We ran r2SCAN meta-GGA on LuSeBr (space group Pmmn) and found that its electronic dielectric permittivity εel (r2SCAN meta-GGA) is 4.85. When BeCN2 (space group I-42d) is calculated with r2SCAN meta-GGA, the electronic dielectric permittivity εel (r2SCAN meta-GGA) is 3.51. We ran r2SCAN meta-GGA on KNaTe2 (space group P63/mmc) and found that its electronic dielectric permittivity εel (r2SCAN meta-GGA) is 4.74. We ran r2SCAN meta-GGA on aluminum orthophosphate (AlPO4) (space group I-4) and found that its electronic dielectric permittivity εel (r2SCAN meta-GGA) is 2.09. When AlPO4 (P3221) is measured, the electronic permittivity is 2.32 (in the basal plane, optical value quoted from Weber's handbook). We ran r2SCAN meta-GGA on ordered Hf0.5Ti0.5O2 (space group I41/a) and found that its electronic dielectric permittivity εel (r2SCAN meta-GGA) is 5.32. When pyrochlore mercury pyroantimonate is calculated with r2SCAN meta-GGA, the electronic dielectric permittivity εel (r2SCAN meta-GGA) is 5.01. We ran r2SCAN meta-GGA on Tl2PdCl4 (space group P4/mmm) and found that its electronic dielectric permittivity εel (r2SCAN meta-GGA) is 3.81. When ordered RbAcSe0.5S1.5 (space group Pm) is calculated with r2SCAN meta-GGA, the electronic dielectric permittivity εel (r2SCAN meta-GGA) is 4.18. We ran r2SCAN meta-GGA on wolframite indium orthotantalate (space group P2/c) and found that its electronic dielectric permittivity εel (r2SCAN meta-GGA) is 4.48. We ran r2SCAN meta-GGA on LiHgCl3 (space group I-4m2) and found that its electronic dielectric permittivity εel (r2SCAN meta-GGA) is 3.58. We ran r2SCAN meta-GGA on Sr3SnSe4 (space group Fmm2) and found that its electronic dielectric permittivity εel (r2SCAN meta-GGA) is 6.78. When ScHS (space group P63/mmc) is calculated with r2SCAN meta-GGA, the electronic dielectric permittivity εel (r2SCAN meta-GGA) is 9.55.